{"compound": "O4 Pt1 Sn1", "space_group": "Pnma", "system": "temperature: 300", "method": "Boltzmann equation in r²SCAN", "average lattice thermal conductivity at 300 K from the Boltzmann transport equation with r2SCAN [W/(m·K)]": 38.66, "r2SCAN phonon thermal conductivity κ_ph in the direction of poorest heat conduction at 300 K [W/(m·K)]": 5.95, "ratio of the largest to the smallest principal lattice thermal conductivity at 300 K calculated with r2SCAN": 14.2, "mean phonon Γ/ω (r2SCAN, 300 K) [%]": 0.5, "relative coherence contribution to the lattice thermal conductivity at 300 K (BTE, r2SCAN) [%]": 1.00}
{"compound": "Al2Si5C5N2", "space_group": "R3m", "system": "temperature: 300, grain: 20", "method": "Boltzmann equation in r²SCAN", "average lattice thermal conductivity at 300 K from the Boltzmann transport equation with r2SCAN [W/(m·K)]": 244.80, "smallest principal value of the lattice thermal conductivity tensor at 300 K from the Boltzmann transport equation with r²SCAN [W/(m·K)]": 184.61, "ratio of maximum to minimum directional lattice thermal conductivity at 300 K from the Boltzmann transport equation with the r2SCAN functional": 1.49, "r2SCAN BTE mode-averaged phonon linewidth normalized by frequency at 300 K [%]": 0.15, "relative coherence contribution to the lattice thermal conductivity at 300 K (BTE, r2SCAN) [%]": 0.40, "isotropically averaged lattice contribution to the thermal conductivity for a crystallite size of 20 nm at 300 K (DFT, r2SCAN) [W/(m·K)]": 29.05}
{"compound": "Br2 F1 Sc1", "space_group": "Immm", "system": "temperature: 300", "method": "Boltzmann equation in r²SCAN+rVV10", "average lattice thermal conductivity at 300 K from the Boltzmann transport equation with r2SCAN [W/(m·K)]": 6.18, "smallest principal value of the lattice thermal conductivity tensor at 300 K from the Boltzmann transport equation with r²SCAN [W/(m·K)]": 0.88, "κ_L,max/κ_L,min (r2SCAN+vdW, 300 K)": 10.7, "mode-averaged phonon linewidth normalized by frequency at 300 K in r2SCAN with van der Waals corrections [%]": 2.8, "relative coherence contribution to the lattice thermal conductivity at 300 K (BTE, r2SCAN) [%]": 2.00}
{"compound": "Ba2AlNbO6", "space_group": "Fm-3m", "system": "temperature: 300, grain: 20", "method": "Boltzmann equation in r²SCAN", "average lattice thermal conductivity at 300 K from the Boltzmann transport equation with r2SCAN [W/(m·K)]": 8.66, "smallest principal value of the lattice thermal conductivity tensor at 300 K from the Boltzmann transport equation with r²SCAN [W/(m·K)]": 8.66, "ratio of maximum to minimum directional lattice thermal conductivity at 300 K from the Boltzmann transport equation with the r2SCAN functional": 1.00, "r2SCAN BTE mode-averaged phonon linewidth normalized by frequency at 300 K [%]": 1.94, "relative coherence contribution to the lattice thermal conductivity at 300 K (BTE, r2SCAN) [%]": 5.80, "isotropically averaged lattice contribution to the thermal conductivity for a crystallite size of 20 nm at 300 K (DFT, r2SCAN) [W/(m·K)]": 3.7}
{"compound": "VO", "space_group": "P63/mmc", "system": "temperature: 300, grain: 2", "method": "Boltzmann equation in r²SCAN", "remark": "without scattering by spins", "average lattice thermal conductivity at 300 K from the Boltzmann transport equation with r2SCAN [W/(m·K)]": 61.80, "smallest principal value of the lattice thermal conductivity tensor at 300 K from the Boltzmann transport equation with r²SCAN [W/(m·K)]": 61.26, "ratio of maximum to minimum directional lattice thermal conductivity at 300 K from the Boltzmann transport equation with the r2SCAN functional": 1.03, "direction-averaged κ_L (r2SCAN, phonon BTE, 300 K, grain size 2 nm) [W/(m·K)]": 3.04}
{"compound": "ordered Cd₀.₅Zn₀.₅As₂", "space_group": "F222", "system": "temperature: 300", "method": "Boltzmann equation in r²SCAN+rVV10", "average lattice thermal conductivity at 300 K from the Boltzmann transport equation with r2SCAN [W/(m·K)]": 3.85, "smallest principal value of the lattice thermal conductivity tensor at 300 K from the Boltzmann transport equation with r²SCAN [W/(m·K)]": 3.16, "ratio of maximum to minimum directional lattice thermal conductivity at 300 K from the Boltzmann transport equation with the r2SCAN functional": 1.53, "r2SCAN BTE mode-averaged phonon linewidth normalized by frequency at 300 K [%]": 1.93, "relative coherence contribution to the lattice thermal conductivity at 300 K (BTE, r2SCAN) [%]": 2.50}
{"compound": "tetragonal GeO₂", "system": "temperature: 300, grain: 20", "method": "Boltzmann equation in r²SCAN", "average lattice thermal conductivity at 300 K from the Boltzmann transport equation with r2SCAN [W/(m·K)]": 46.75, "smallest principal value of the lattice thermal conductivity tensor at 300 K from the Boltzmann transport equation with r²SCAN [W/(m·K)]": 39.01, "ratio of maximum to minimum directional lattice thermal conductivity at 300 K from the Boltzmann transport equation with the r2SCAN functional": 1.60, "r2SCAN BTE mode-averaged phonon linewidth normalized by frequency at 300 K [%]": 0.86, "relative coherence contribution to the lattice thermal conductivity at 300 K (BTE, r2SCAN) [%]": 0.56, "isotropically averaged lattice contribution to the thermal conductivity for a crystallite size of 20 nm at 300 K (DFT, r2SCAN) [W/(m·K)]": 14.4, "measured": "GeO2 (P42/mnm): thermal conductivity = 52.9 W/(m K) (film, 1100 nm, along c, 300 K, time-domain thermoreflectance)"}
{"compound": "Ge1 Hg1 Te4 Zn1", "space_group": "I4̄", "system": "temperature: 300", "method": "Boltzmann equation in r²SCAN+rVV10", "average lattice thermal conductivity at 300 K from the Boltzmann transport equation with r2SCAN [W/(m·K)]": 1.52, "smallest principal value of the lattice thermal conductivity tensor at 300 K from the Boltzmann transport equation with r²SCAN [W/(m·K)]": 1.48, "ratio of maximum to minimum directional lattice thermal conductivity at 300 K from the Boltzmann transport equation with the r2SCAN functional": 1.08, "r2SCAN BTE mode-averaged phonon linewidth normalized by frequency at 300 K [%]": 1.95, "relative coherence contribution to the lattice thermal conductivity at 300 K (BTE, r2SCAN) [%]": 3.04}
{"compound": "hexagonal Y2O2S", "space_group": "P-3m1", "system": "temperature: 300, grain: 20", "method": "Boltzmann equation in r²SCAN", "average lattice thermal conductivity at 300 K from the Boltzmann transport equation with r2SCAN [W/(m·K)]": 15.85, "smallest principal value of the lattice thermal conductivity tensor at 300 K from the Boltzmann transport equation with r²SCAN [W/(m·K)]": 12.54, "ratio of maximum to minimum directional lattice thermal conductivity at 300 K from the Boltzmann transport equation with the r2SCAN functional": 1.40, "r2SCAN BTE mode-averaged phonon linewidth normalized by frequency at 300 K [%]": 1.07, "relative coherence contribution to the lattice thermal conductivity at 300 K (BTE, r2SCAN) [%]": 0.78, "isotropically averaged lattice contribution to the thermal conductivity for a crystallite size of 20 nm at 300 K (DFT, r2SCAN) [W/(m·K)]": 5.3}
{"compound": "Be1 Mg1 O2", "space_group": "I4̄2d", "system": "temperature: 300, grain: 20", "method": "Boltzmann equation in r²SCAN+rVV10", "average lattice thermal conductivity at 300 K from the Boltzmann transport equation with r2SCAN [W/(m·K)]": 33.07, "smallest principal value of the lattice thermal conductivity tensor at 300 K from the Boltzmann transport equation with r²SCAN [W/(m·K)]": 30.14, "ratio of maximum to minimum directional lattice thermal conductivity at 300 K from the Boltzmann transport equation with the r2SCAN functional": 1.15, "r2SCAN BTE mode-averaged phonon linewidth normalized by frequency at 300 K [%]": 0.60, "relative coherence contribution to the lattice thermal conductivity at 300 K (BTE, r2SCAN) [%]": 1.34, "mean phonon thermal conductivity κ_ph at 300 K and 20 nm grain size calculated using r2SCAN with van der Waals corrections [W/(m·K)]": 11.4}
{"compound": "Ag1 Lu1 Mg1 Te3", "space_group": "R3m", "system": "temperature: 300", "method": "Boltzmann equation in r²SCAN", "average lattice thermal conductivity at 300 K from the Boltzmann transport equation with r2SCAN [W/(m·K)]": 1.04, "smallest principal value of the lattice thermal conductivity tensor at 300 K from the Boltzmann transport equation with r²SCAN [W/(m·K)]": 0.81, "ratio of maximum to minimum directional lattice thermal conductivity at 300 K from the Boltzmann transport equation with the r2SCAN functional": 1.44, "r2SCAN BTE mode-averaged phonon linewidth normalized by frequency at 300 K [%]": 7.97, "relative coherence contribution to the lattice thermal conductivity at 300 K (BTE, r2SCAN) [%]": 11.01}
{"compound": "B1 Ga1 P2", "space_group": "P4̄m2", "system": "temperature: 300, grain: 20", "method": "Boltzmann equation in r²SCAN", "average lattice thermal conductivity at 300 K from the Boltzmann transport equation with r2SCAN [W/(m·K)]": 81.19, "smallest principal value of the lattice thermal conductivity tensor at 300 K from the Boltzmann transport equation with r²SCAN [W/(m·K)]": 61.23, "ratio of maximum to minimum directional lattice thermal conductivity at 300 K from the Boltzmann transport equation with the r2SCAN functional": 1.49, "r2SCAN BTE mode-averaged phonon linewidth normalized by frequency at 300 K [%]": 0.32, "relative coherence contribution to the lattice thermal conductivity at 300 K (BTE, r2SCAN) [%]": 0.08, "isotropically averaged lattice contribution to the thermal conductivity for a crystallite size of 20 nm at 300 K (DFT, r2SCAN) [W/(m·K)]": 11.5}
{"compound": "Ag3 Cu3 P2 S8", "space_group": "P1", "method": "Boltzmann equation in r²SCAN", "average lattice thermal conductivity at 300 K from the Boltzmann transport equation with r2SCAN [W/(m·K)]": 0.60, "smallest principal value of the lattice thermal conductivity tensor at 300 K from the Boltzmann transport equation with r²SCAN [W/(m·K)]": 0.56, "ratio of maximum to minimum directional lattice thermal conductivity at 300 K from the Boltzmann transport equation with the r2SCAN functional": 1.16, "r2SCAN BTE mode-averaged phonon linewidth normalized by frequency at 300 K [%]": 6.30, "relative coherence contribution to the lattice thermal conductivity at 300 K (BTE, r2SCAN) [%]": 29.00}
{"compound": "B1 In1 Mg2 O5", "space_group": "P2/m", "system": "temperature: 300", "method": "Boltzmann equation in r²SCAN", "average lattice thermal conductivity at 300 K from the Boltzmann transport equation with r2SCAN [W/(m·K)]": 9.68, "smallest principal value of the lattice thermal conductivity tensor at 300 K from the Boltzmann transport equation with r²SCAN [W/(m·K)]": 4.80, "ratio of maximum to minimum directional lattice thermal conductivity at 300 K from the Boltzmann transport equation with the r2SCAN functional": 2.85, "r2SCAN BTE mode-averaged phonon linewidth normalized by frequency at 300 K [%]": 1.90, "relative coherence contribution to the lattice thermal conductivity at 300 K (BTE, r2SCAN) [%]": 5.00}
{"compound": "Cu2 Li1 S4 V1", "space_group": "P4̄2m", "system": "temperature: 300", "method": "Boltzmann equation in r²SCAN", "average lattice thermal conductivity at 300 K from the Boltzmann transport equation with r2SCAN [W/(m·K)]": 8.01, "r2SCAN phonon thermal conductivity κ_ph in the direction of poorest heat conduction at 300 K [W/(m·K)]": 3.87, "ratio of the largest to the smallest principal lattice thermal conductivity at 300 K calculated with r2SCAN": 2.6, "mean phonon Γ/ω (r2SCAN, 300 K) [%]": 2.0, "relative coherence contribution to the lattice thermal conductivity at 300 K (BTE, r2SCAN) [%]": 1.19}
{"compound": "Ag1 Cu1 Si1 Te3", "space_group": "Cc", "system": "temperature: 300", "method": "Boltzmann equation in r²SCAN", "average lattice thermal conductivity at 300 K from the Boltzmann transport equation with r2SCAN [W/(m·K)]": 1.67, "smallest principal value of the lattice thermal conductivity tensor at 300 K from the Boltzmann transport equation with r²SCAN [W/(m·K)]": 1.57, "ratio of maximum to minimum directional lattice thermal conductivity at 300 K from the Boltzmann transport equation with the r2SCAN functional": 1.09, "r2SCAN BTE mode-averaged phonon linewidth normalized by frequency at 300 K [%]": 3.63, "relative coherence contribution to the lattice thermal conductivity at 300 K (BTE, r2SCAN) [%]": 6.21}
{"compound": "Cu1 Lu1 O2", "space_group": "R3̄m", "system": "temperature: 300, grain: 20", "method": "Boltzmann equation in r²SCAN", "average lattice thermal conductivity at 300 K from the Boltzmann transport equation with r2SCAN [W/(m·K)]": 20.21, "smallest principal value of the lattice thermal conductivity tensor at 300 K from the Boltzmann transport equation with r²SCAN [W/(m·K)]": 19.25, "ratio of maximum to minimum directional lattice thermal conductivity at 300 K from the Boltzmann transport equation with the r2SCAN functional": 1.15, "r2SCAN BTE mode-averaged phonon linewidth normalized by frequency at 300 K [%]": 1.50, "relative coherence contribution to the lattice thermal conductivity at 300 K (BTE, r2SCAN) [%]": 0.00, "isotropically averaged lattice contribution to the thermal conductivity for a crystallite size of 20 nm at 300 K (DFT, r2SCAN) [W/(m·K)]": 4.8}
{"compound": "Cs2 Ga1 In1 Te4", "space_group": "C2/c", "system": "temperature: 300", "method": "Boltzmann equation in r²SCAN+rVV10", "average lattice thermal conductivity at 300 K from the Boltzmann transport equation with r2SCAN [W/(m·K)]": 0.27, "smallest principal value of the lattice thermal conductivity tensor at 300 K from the Boltzmann transport equation with r²SCAN [W/(m·K)]": 0.19, "ratio of maximum to minimum directional lattice thermal conductivity at 300 K from the Boltzmann transport equation with the r2SCAN functional": 1.67, "mode-averaged phonon linewidth normalized by frequency at 300 K in r2SCAN with van der Waals corrections [%]": 6.1, "wave-like tunneling fraction of the lattice thermal conductivity at 300 K from r2SCAN with van der Waals corrections [%]": 45}
{"compound": "Ge1 I2 Sr2", "space_group": "P2₁/m", "system": "temperature: 300", "method": "Boltzmann equation in r²SCAN+rVV10", "average lattice thermal conductivity at 300 K from the Boltzmann transport equation with r2SCAN [W/(m·K)]": 0.99, "smallest principal value of the lattice thermal conductivity tensor at 300 K from the Boltzmann transport equation with r²SCAN [W/(m·K)]": 0.61, "ratio of maximum to minimum directional lattice thermal conductivity at 300 K from the Boltzmann transport equation with the r2SCAN functional": 2.51, "r2SCAN BTE mode-averaged phonon linewidth normalized by frequency at 300 K [%]": 2.60, "relative coherence contribution to the lattice thermal conductivity at 300 K (BTE, r2SCAN) [%]": 9.97}
{"compound": "Be2 Ge1 O4", "space_group": "I4̄2d", "system": "temperature: 300", "method": "Boltzmann equation in r²SCAN", "average lattice thermal conductivity at 300 K from the Boltzmann transport equation with r2SCAN [W/(m·K)]": 50.61, "smallest principal value of the lattice thermal conductivity tensor at 300 K from the Boltzmann transport equation with r²SCAN [W/(m·K)]": 49.78, "ratio of maximum to minimum directional lattice thermal conductivity at 300 K from the Boltzmann transport equation with the r2SCAN functional": 1.02, "r2SCAN BTE mode-averaged phonon linewidth normalized by frequency at 300 K [%]": 0.40, "relative coherence contribution to the lattice thermal conductivity at 300 K (BTE, r2SCAN) [%]": 1.00}
{"compound": "Cu1 Hg1 In1 Te4 Zn1", "space_group": "I4̄", "system": "temperature: 300", "method": "Boltzmann equation in r²SCAN", "average lattice thermal conductivity at 300 K from the Boltzmann transport equation with r2SCAN [W/(m·K)]": 2.45, "smallest principal value of the lattice thermal conductivity tensor at 300 K from the Boltzmann transport equation with r²SCAN [W/(m·K)]": 2.24, "ratio of maximum to minimum directional lattice thermal conductivity at 300 K from the Boltzmann transport equation with the r2SCAN functional": 1.14, "r2SCAN BTE mode-averaged phonon linewidth normalized by frequency at 300 K [%]": 2.08, "relative coherence contribution to the lattice thermal conductivity at 300 K (BTE, r2SCAN) [%]": 3.25}
{"compound": "Ac1 As1", "space_group": "Fm3̄m", "system": "temperature: 300", "method": "Boltzmann equation in r²SCAN", "average lattice thermal conductivity at 300 K from the Boltzmann transport equation with r2SCAN [W/(m·K)]": 10.05, "smallest principal value of the lattice thermal conductivity tensor at 300 K from the Boltzmann transport equation with r²SCAN [W/(m·K)]": 10.05, "ratio of maximum to minimum directional lattice thermal conductivity at 300 K from the Boltzmann transport equation with the r2SCAN functional": 1.00, "r2SCAN BTE mode-averaged phonon linewidth normalized by frequency at 300 K [%]": 0.80, "relative coherence contribution to the lattice thermal conductivity at 300 K (BTE, r2SCAN) [%]": 0.00}
{"compound": "Nd1 Rb1 Te2", "space_group": "R3̄m", "system": "temperature: 300", "method": "Boltzmann equation in r²SCAN+rVV10", "average lattice thermal conductivity at 300 K from the Boltzmann transport equation with r2SCAN [W/(m·K)]": 2.58, "smallest principal value of the lattice thermal conductivity tensor at 300 K from the Boltzmann transport equation with r²SCAN [W/(m·K)]": 1.95, "ratio of maximum to minimum directional lattice thermal conductivity at 300 K from the Boltzmann transport equation with the r2SCAN functional": 1.48, "mode-averaged phonon linewidth normalized by frequency at 300 K in r2SCAN with van der Waals corrections [%]": 1.5, "relative coherence contribution to the lattice thermal conductivity at 300 K (BTE, r2SCAN) [%]": 2.95}
{"compound": "Ga2 Ge1 N4 Zn1", "space_group": "I4̄2m", "system": "temperature: 300", "method": "Boltzmann equation in r²SCAN", "average lattice thermal conductivity at 300 K from the Boltzmann transport equation with r2SCAN [W/(m·K)]": 85.96, "r2SCAN phonon thermal conductivity κ_ph in the direction of poorest heat conduction at 300 K [W/(m·K)]": 85.0, "ratio of maximum to minimum directional lattice thermal conductivity at 300 K from the Boltzmann transport equation with the r2SCAN functional": 1.05, "r2SCAN BTE mode-averaged phonon linewidth normalized by frequency at 300 K [%]": 0.39, "relative coherence contribution to the lattice thermal conductivity at 300 K (BTE, r2SCAN) [%]": 0.22}